Computed values

Task: estimate the r2SCAN+rVV10 result for triclinic Eu(H2PO4)2 (space group No. 1).
Answer: V/N 10.5 A^3/atom

Task: estimate the DFT (r2SCAN) result for orthorhombic La5Fe2Bi (space group No. 69).
Answer: net spin moment 0.00 Bohr magnetons per atom

Task: estimate the DFT (r2SCAN) result for CaPt2Al2 (space group P4/nmm).
Answer: imaginary part of the dielectric constant due to interband transitions at 0.5 eV 91, imaginary part of the dielectric constant due to interband transitions at 0.75 eV 67, imaginary part of the dielectric constant due to interband transitions at 1 eV 53, imaginary part of the dielectric constant due to interband transitions at 1.25 eV 35, imaginary part of the dielectric constant due to interband transitions at 1.5 eV 29 and imaginary part of the dielectric constant due to interband transitions at 2 eV 14

Q: What does DFT (r2SCAN) give for orthorhombic SrAgAl4 (space group No. 63)?
A: The Ag 4d electron count per atom (filled states) is 9.7, the occupied Ag 4d band center relative to the Fermi level is -6.29 eV, the Al 3p electron count per atom (filled states) is 2.3 and the occupied Al 3p band center relative to the Fermi level is -3.06 eV.

Task: estimate the DFT (r2SCAN) result for RbLuBeF6 (space group P21/m).
Answer: principal component of the electric field gradient at the rubidium site 1.60 ×10²¹ V/m², η of the EFG at Rb 0.57, Rb quadrupolar coupling magnitude 5.15 MHz, highest NQR transition frequency for Rb 2.71 MHz, principal component of the electric field gradient at the lutetium site -8.06 ×10²¹ V/m² and η of the EFG at Lu 0.95

Task: estimate the hybrid DFT (HSE06) result for monoclinic LiTl2GaI4 (space group No. 10).
Answer: theoretical Eg^dir 2.01 eV, bandgap calculated with spin–orbit coupling (SOC) 1.72 eV and theoretical minimum direct band gap with spin-orbit coupling 1.81 eV

Task: estimate the r2SCAN shifted to the HSE06 gap result for monoclinic Na3AlB4O9 (space group No. 11).
Answer: direct absorption edge (α = 1 μm⁻¹) 7.42 eV, theoretical absorption onset energy minus bandgap 0.66 eV, direct absorption edge (α = 10 μm⁻¹) 8.38 eV, 589 nm absorption coefficient due to k-conserving transitions 0.00 per μm and theoretical maximum power conversion efficiency of a 0.5 μm thick solar cell from direct absorption 0.0 %

Q: What does DFT (r2SCAN) give for Ho3Ir (space group Pnma)?
A: The imaginary part of the dielectric constant due to interband transitions at 3 eV is 14 and the imaginary part of the dielectric constant due to interband transitions at 5 eV is 6.9.

Task: estimate the r2SCAN+rVV10 result for orthorhombic CsLiNpTe3 (space group No. 63).
Answer: conduction-band density-of-states effective mass 11 m_e, 300 K effective density of conduction-band states NC 9.6e+20 cm⁻³, energy difference from the first conduction band to the next with the same spin 0.00 eV, hole effective mass mh* 2.2 m_e, DOS effective mass m*_DOS (holes) 3.2 m_e and effective density of states in the valence band at 300 K 1.5e+20 cm⁻³

Q: What does DFT (r2SCAN) give for trigonal Li13Sn5 (space group No. 164)?
A: The PDOS(EF) of tin 5s orbitals per eV per atom of Sn is 0.012 and the PDOS(EF) of tin 5p orbitals per eV per atom of Sn is 0.50.

Q: What does DFT (r2SCAN) give for tetragonal FeGa2Se4 (space group No. 82)?
A: The bulk modulus divided by modulus of rigidity is 2.37, the longitudinal wave velocity is 3.61 km s⁻¹, the vt is 1.87 km s⁻¹, the Debye-averaged speed of sound is 2.10 km s⁻¹, the Debye temperature TD is 215 K and the minimum lattice thermal conductivity is 0.49 W/(m K).

Task: estimate the r2SCAN+U result for triclinic Tl2U3WO12 (space group No. 2).
Answer: mean Bader basin volume V_Bader of Tl 36.8 Å3, mean Bader basin volume V_Bader of U 15.3 Å3, mean Bader basin volume V_Bader of W 8.5 Å3 and mean Bader basin volume V_Bader of O 16.3 Å3

Task: estimate the DFT (r2SCAN) result for rhombohedral Ag6GeF12 (space group No. 148).
Answer: bulk resistivity times mean free path along the axis where the product is largest 335 ×10⁻¹⁶ Ω m² and degree of transport spin polarisation -100 %

Task: estimate the DFT (r2SCAN) result for hexagonal Tm5Pt3 (space group No. 193).
Answer: imaginary part of the dielectric constant due to interband transitions at 3 eV 8.7 and imaginary part of the dielectric constant due to interband transitions at 5 eV 8.0

Task: estimate the DFT (r2SCAN) result for tetragonal La2SnO2 (space group No. 139).
Answer: Sn 5p electron count per atom (filled states) 2.9, occupied Sn 5p band center relative to the Fermi level -0.72 eV, O 2p electron count per atom (filled states) 4.6 and occupied O 2p band center relative to the Fermi level -3.86 eV

Task: estimate the hybrid DFT (HSE06) result for monoclinic Ag3BiF8 (space group No. 3).
Answer: theoretical Eg^dir 0.57 eV

Task: estimate the DFT (r2SCAN) result for tetragonal Ba4Zn5Al (space group No. 107).
Answer: V/N 32.4 A^3/atom

Q: What does r2SCAN+rVV10 give for tetragonal Ba2CuAuN (space group No. 123)?
A: The electronic density of states N(EF) with SO coupling is 0.56 per eV per atom.

Task: estimate the r2SCAN+U shifted to the HSE06 gap result for tetragonal CuMg30NiO32 (space group No. 123).
Answer: static index of refraction (electronic only) 1.66, high-frequency dielectric constant ε∞ 2.76, refractive index at 589 nm 1.68, long-wavelength Δn 0.010, birefringence (λ = 589 nm) 0.012 and reciprocal dispersive power 70

Task: estimate the hybrid DFT (HSE06) result for monoclinic Tl3Sr2PaTe6 (space group No. 12).
Answer: theoretical Eg^dir 1.66 eV, bandgap calculated with spin–orbit coupling (SOC) 1.39 eV and theoretical minimum direct band gap with spin-orbit coupling 1.56 eV

Q: What does GW (G0W0@r2SCAN) give for monoclinic lanthanum(III) tungstate (space group No. 15)?
A: The theoretical band gap is 6.02 eV.

Task: estimate the DFT (r2SCAN) result for monoclinic Ba2V4Te3O18 (space group No. 15).
Answer: V/N 15.3 A^3/atom
As measured, it has a volume of 15.09 Å³/atom (293 K, diffraction).

Task: estimate the DFT (r2SCAN) result for rhombohedral Ca2LaCu2Al7 (space group No. 166).
Answer: shear elastic modulus 54.6 GPa, E-modulus 132 GPa, negative ratio of transverse to axial strain 0.21, ρ_calc 3.83 g cm⁻³, bulk modulus −V(∂P/∂V) 75.6 GPa and elastic anisotropy index Aᵁ 0.06

Q: What does DFT (r2SCAN) give for monoclinic YHfRh (space group No. 12)?
A: The DOS at EF is 0.62 per eV per atom.

Q: What does hybrid DFT (HSE06) give for Tl2SrCr2O8 (space group R-3m)?
A: The theoretical Eg^dir is 3.59 eV, the bandgap calculated with spin–orbit coupling (SOC) is 3.49 eV and the theoretical minimum direct band gap with spin-orbit coupling is 3.55 eV.

Task: estimate the r2SCAN+rVV10 result for rhombohedral RbTl2InCl6 (space group No. 148).
Answer: effective mass of conduction electrons within the a–b plane 6.6 m_e and effective electron mass in the c direction 3.5 m_e

Q: What does DFT (r2SCAN) give for SrRuAl11 (space group C2/m)?
A: The DOS at EF is 0.38 per eV per atom.

Task: estimate the DFT (r2SCAN) result for tetragonal Rh2AgZn3 (space group No. 123).
Answer: imaginary part of the dielectric constant due to interband transitions at 3 eV 9.9 and imaginary part of the dielectric constant due to interband transitions at 5 eV 6.5

Q: What does DFT (r2SCAN) give for La2ScAlO (space group P4/mmm)?
A: The real dielectric function ε1(633 nm) is 1.6 and the dielectric loss factor ε″ at 633 nm wavelength is 19.

Q: What does r2SCAN+rVV10 give for rhombohedral RbBiS2 (space group No. 166)?
A: The Rb 4p electron count per atom (filled states) is 6.0, the occupied Rb 4p band center relative to the valence band maximum is -10.35 eV, the Bi 6s electron count per atom (filled states) is 2.0, the occupied Bi 6s band center relative to the valence band maximum is -9.44 eV, the Bi 6p electron count per atom (filled states) is 2.1 and the S 3p electron count per atom (filled states) is 4.9.

Q: What does DFT (r2SCAN) give for CoB (space group Cmcm)?
A: The bulk modulus −V(∂P/∂V) is 296 GPa.

Q: What does r2SCAN+rVV10 give for triclinic Cs2NbBrCl6 (space group No. 2)?
A: The formation energy is -1.84 eV atom⁻¹.